First-principles data

Compound	Space group	System	Method	Remark	Result	experiment
copper oxide (Cu2O)	No. 224	(111) surface plane, 9.8 Å thick	LDA+U	-	ionization energy 5.42 eV	ionisation energy 5.78 eV ((111) face, 90 K, 6 eV laser photoemission)
ordered Ge0.25Si0.75	No. 10	(100) surface plane, 6.4-Å-thick slab passivated with hydrogen	DFT (PBE)	-	calculated band gap 1.34 eV	-
wulfenite (PbMoO4)	-	-	DFT (r2SCAN)	doubtful: it includes the strain energy of another functional's geometry	formation energy -2.02 eV/atom	formation enthalpy -1049 kJ/mol (tetragonal)
barium silver oxide (BaAgO2)	No. 63	(001) surface plane, 4.4 Å thick	DFT (PBE)	-	calculated band gap 0.23 eV	-
ordered LiTa0.5Nb0.5O3	No. 5	-	SevenNet-0 (machine-learned potential)	doubtful: the cell and its end members may not have kept one structure	energy of mixing from LiNbO3 and LiTaO3 in the C2/m structure 1.079 meV/atom	-
magnesium indium aluminum oxide (MgInAlO4)	No. 160	(11-20) surface plane, 6.6 Å thick	MACE-MPA-0 (machine-learned potential)	-	surface energy 1.07 J/m2	-
LiPd4AgAl2	R-3m	-	DFT (PBEsol)	-	lattice constant a 4.267 Å; lattice constant c 21.36 Å	-
NiTi	P21/m	(010) surface, 7.9 Å film	EAM (force field)	-	surface energy 1.63 J/m2	-
zinc blende NbN	-	(110) surface plane, 11.8 Å thick	DFT (PBE)	-	work function 4.27 eV	NbN (phase not stated): work function 3.92 eV
NbSnS3Se	No. 8	sheet, thickness of 2 layers	rVV10	-	electron affinity 5.67 eV	-
Ti3Nb2Ru5 intermetallic	No. 10	-	DFT (PBEsol)	-	volume 14.6 Å³/atom	-
In3As2Sb	Pm	Te substituting for Sb (site 1 of 2), 1 in 4	DFT-LDA	-	calculated gap between filled and empty levels 0.000 eV	-
InGa3Al2N6	P-4m2	C substituting for N (site 3 of 3), 16.7% C	DFT (PBEsol)	doubtful	net spin moment of the cell 0.471 μB; largest spin moment on one atom 0.205 μB	-
yttrium manganese aluminum antimonide (Y2Mn2AlSb)	No. 38	(010) surface plane, 7.9 Å thick	DFT (r2SCAN)	-	work function 3.36 eV	-
MnFe2Ni9 intermetallic	No. 164	(0001) surface plane, 18.2 Å thick	MACE-MPA-0 (machine-learned potential)	-	surface energy 2.52 J/m2	-
CoNiCu intermetallic	No. 156	-	MACE-MPA-0 (machine-learned potential)	-	lowest optical phonon at the zone centre (negative if imaginary) 105.2 cm⁻¹	-
bcc Ta	-	(001) surface plane, 10.0 Å thick	DFT (PBEsol)	-	work function 3.89 eV	work function 4.15 eV (single crystal, (001) face)
BaPb3 intermetallic	No. 166	(0001) surface plane, 5.7 Å thick	PBE+D3(BJ)	-	density of states within about 0.2 eV of the Fermi level 0.443 states/eV per atom	-
calcium fluoride (CaF2)	No. 225	Se substitutional on F (Se_F), 1-in-16 replacement	DFT (PBEsol)	-	lattice constant a 5.581 Å; mean distance from the doped site to its 4 nearest neighbours 2.626 Å; change in volume per atom 9.181 %	-
2H-AlP	-	(10-10) surface plane, 16.7 Å thick	DFT (PBE)	-	ionization energy 5.69 eV	-
Ni	Fm-3m	Pt substituting for Ni, 1 in 27	revPBE	doubtful: it includes the strain energy of another functional's geometry	substitution energy -0.19 eV	-
rock salt LiCl	No. 225	(110) surface plane, 16.1 Å thick	rSCAN	-	electron affinity 1.21 eV	-
ordered Ge1.5Si1.5N4	No. 174	neutral Ge self-interstitial (Ge_i), 28-atom cell, μi = μi(pure element)	rSCAN	doubtful: it includes the strain energy of another functional's geometry	formation energy 5.67 eV	-
ordered In0.75Ga0.25Se0.75S0.25	No. 156	Si substitutional on Ga (Si_Ga), 1-in-4 replacement	DFT-LDA	doubtful: the moment doesn't fit the electron count, so bands are partly filled on this k-mesh	net spin moment of the cell 0.778 μB; largest spin moment on one atom 0.172 μB	-